Simulation summary

formula  symmetry  system  functional  remark  ω_max(Γ) [cm^-1]  expt.
zinc blende aluminum phosphide  -  (110) plane strained biaxially by -2.4%  SevenNet-l3i5+D3(BJ) (machine-learned potential)  without LO-TO splitting  426  unstrained AlP (F-43m): zone-centre TO phonon = 13.2 THz
diamond (carbon)  -  -  PET-MAD-S 1.6 (machine-learned potential)  without LO-TO splitting  1264  highest zone-centre phonon = 1332 cm⁻¹ (diamond, single crystal, T2g, Raman)
trigonal Na₂PdC₂  P3̄m1, trigonal  (0001) in-plane biaxial strain of +2.4%, no out-of-plane cell relaxation  PBEsol  without LO-TO splitting  1835  unstrained Na2PdC2 (P-3m1): highest zone-centre phonon = 1862 cm⁻¹ (powder, Raman)
tetragonal Si₂CGe  P4̄m2, tetragonal  (001) plane strained biaxially by -1%  GFN1-xTB (tight binding)  without LO-TO splitting  502  -
cubic CsTe₂O₆  Fd3̄m, cubic  -  MACE-MPA-0 (machine-learned potential)  without LO-TO splitting  498  -
hexagonal Ni₃Sb  P6₃/mmc, hexagonal  (0001) plane strained biaxially by +0.5%  PET-OMAD-S (machine-learned potential)  without LO-TO splitting  269  -
tetragonal TaNbIr₂  P4/mmm, tetragonal  (001) plane strained biaxially by +0.8%  PBEsol  without LO-TO splitting  226  -
tetragonal Li₃Ge₂  P4/mbm, tetragonal  -  PET-OMat-S (machine-learned potential)  without LO-TO splitting  396  -
3C-silicon carbide  -  (111) plane strained biaxially by -2%  PBEsol  without LO-TO splitting  826  unstrained SiC (3C (zinc blende), F-43m): highest zone-centre phonon = 797.5 cm⁻¹ (292 K, FTIR reflectance)
NiPd3  Pm-3m  -  rev-vdW-DF2  without LO-TO splitting  234  -
orthorhombic Cd₂ZnTe₃  Imm2, orthorhombic  -  MACE-MPA-0 (machine-learned potential)  without LO-TO splitting  159  -
trigonal InBSb₂  P3m1, trigonal  -  PET-OMat-S (machine-learned potential)  without LO-TO splitting  483  -